First-principles data

Crystal & Space group & Case & Functional & Remark & Result & measured \\
\hline
rhombohedral Ba2LaO6Ru & R-3 & yttrium at the lanthanum position (Y_{La}), 1 out of 4 & HISS & not the ground state & theoretical largest gap near E_F 3.117 eV; theoretical energy gap between occupied and unoccupied states 3.117 eV; net spin magnetization integrated over the cell 12 Bohr magnetons; largest atomic spin magnetic moment 2.016 Bohr magnetons & - \\
MgNb2O6 & P21/c & neutral O vacancy (site 3 of 3), 36-atom cell & DFT-HSE06 & - & theoretical largest gap near E_F 3.854 eV; theoretical energy gap between occupied and unoccupied states 0.000 eV & undoped MgNb2O6 (Pbcn): optical gap = 4.2 eV (single crystal, 15 K, optical absorption edge) \\
triclinic P3Sr2Zn2 & P-1 & tin at the phosphorus position (Sn_{P}) (4-fold site), 1 out of 12 & DFT-HSE06 & - & theoretical largest gap near E_F 0.507 eV; theoretical energy gap between occupied and unoccupied states 0.000 eV & - \\
monoclinic AsS2 & P21 & ruthenium at the sulfur position (Ru_{S}) (site 8 of 8), 1 out of 16 & rVV10 & doubtful: the moment doesn't fit the electron count, so bands are partly filled on this k-mesh & theoretical largest gap near E_F 0.358 eV; theoretical energy gap between occupied and unoccupied states 0.000 eV & - \\
rhombohedral BiHInRb & R3m & - & DFT-HSE06 & - & theoretical largest gap near E_F 0.420 eV; theoretical energy gap between occupied and unoccupied states 0.420 eV & - \\
triclinic BBiS4Sr & P-1 & neutral strontium vacancy defect (Vac_{Sr}), supercell of 28 atoms & DFT-r2SCAN & - & theoretical largest gap near E_F 1.911 eV; theoretical energy gap between occupied and unoccupied states 1.911 eV & - \\
trigonal PbSe2Sn2Te & P3m1 & gallium at the tin position (Ga_{Sn}) (next to 3 Se and 3 Te), 1 out of 8 & BEEF-vdW & - & theoretical largest gap near E_F 0.262 eV; theoretical energy gap between occupied and unoccupied states 0.000 eV & - \\
Sr3Ti2SnO9 & P-3m1 & Hf substituting for Ti, 1 in 4 & DFT-PBEsol & - & theoretical largest gap near E_F 2.603 eV; theoretical energy gap between occupied and unoccupied states 2.603 eV & - \\
monoclinic Br3Hg2Te & P21/c & neutral lithium at an interstitial site (Li_{i}), supercell of 24 atoms & PBE0 & doubtful & theoretical largest gap near E_F 1.631 eV & undoped Br3Hg2Te (P21/c): band gap = 2.03 eV (optical absorption edge) \\
BaBiO3 & R3 & - & DFT-HSE06 & - & theoretical largest gap near E_F 2.785 eV; theoretical energy gap between occupied and unoccupied states 2.785 eV & - \\
orthorhombic InN4Sc2Y & Cmmm & neutral indium vacancy defect (Vac_{In}), supercell of 32 atoms & r2SCAN+rVV10 & - & theoretical largest gap near E_F 0.637 eV; theoretical energy gap between occupied and unoccupied states 0.000 eV & - \\
AsP5 & - & neutral phosphorus vacancy defect (Vac_{P}) (site 4 of 5) in a sheet, supercell of 30 atoms & DFT-HSE06 & - & theoretical largest gap near E_F 1.164 eV; theoretical energy gap between occupied and unoccupied states 1.164 eV; net spin magnetization integrated over the cell 1 Bohr magnetons; largest atomic spin magnetic moment 0.300 Bohr magnetons & - \\
Cs3CdBr5 & I4/mcm & - & DFT-HSE06 & - & theoretical largest gap near E_F 4.324 eV; theoretical energy gap between occupied and unoccupied states 4.324 eV & - \\
antifluorite GeMg2 & Fm-3m & - & DFT-r2SCAN & - & theoretical largest gap near E_F 0.439 eV; theoretical energy gap between occupied and unoccupied states 0.439 eV & band gap = 0.53 eV (300 K, indirect) \\
monoclinic Cu2GeO4 & C2/c & iron at the copper position (Fe_{Cu}), 1 out of 8 & MN15 & doubtful & theoretical largest gap near E_F 3.131 eV & - \\
tetragonal ordered Ge0.2Si0.8 & I-4m2 & arsenic at the silicon position (As_{Si}) (site 4 of 5), doped with 6.25% arsenic & DFT-HSE06 & - & theoretical largest gap near E_F 0.766 eV; theoretical energy gap between occupied and unoccupied states 0.000 eV & Ge0.2Si0.8 (alloy, amorphous): optical gap = 1.62 eV (film, hydrogenated (a-Si1-xGex:H), glow discharge) \\
MgC5P2H16O9Cl2 & P-1 & neutral C vacancy (site 4 of 5), 70-atom cell & TASK & - & theoretical largest gap near E_F 5.690 eV; theoretical energy gap between occupied and unoccupied states 5.690 eV & - \\
orthorhombic Ba2O5Sc2 & Pbam & selenium at the oxygen position (Se_{O}) (site 2 of 3), 1 out of 20 & N12-SX & - & theoretical largest gap near E_F 3.545 eV; theoretical energy gap between occupied and unoccupied states 3.545 eV & - \\
trigonal ordered In0.375Ga0.625Se0.625S0.375 & P3m1 & phosphorus at the selenium position (P_{Se}) (site 5 of 5), 1 out of 15 & DFT (LDA) & - & theoretical largest gap near E_F 0.211 eV; theoretical energy gap between occupied and unoccupied states 0.000 eV & - \\
cubic Na3NbSe4 & I-43m & neutral antisite niobium on the sodium sublattice (Nb_{Na}), supercell of 32 atoms & DFT-r2SCAN & - & theoretical largest gap near E_F 0.561 eV; theoretical energy gap between occupied and unoccupied states 0.016 eV & - \\
Cu3VS3Te & R3m & - & DFT-HSE06 & - & theoretical largest gap near E_F 1.668 eV; theoretical energy gap between occupied and unoccupied states 1.668 eV & - \\
cubic BaF2 & Fm-3m & - & HISS & - & theoretical largest gap near E_F 9.791 eV; theoretical energy gap between occupied and unoccupied states 9.791 eV & band gap = 10.5 eV \\
mullite-type Al4Bi2O9 & - & cobalt at the aluminum position (Co_{Al}) (6-fold site), 1 out of 8 & evGW@r2SCAN & - & theoretical largest gap near E_F 4.632 eV; theoretical energy gap between occupied and unoccupied states 4.632 eV & - \\
chalcopyrite P2SiZn & - & iron at the silicon position (Fe_{Si}), 1 out of 8 & DFT-HSE06 & - & theoretical largest gap near E_F 1.400 eV; theoretical energy gap between occupied and unoccupied states 1.400 eV & undoped P2SiZn (chalcopyrite, I-42d): band gap = 2.15 eV (single crystal, 77 K, pseudodirect, lowest of three valence bands, polarized optical absorption) \\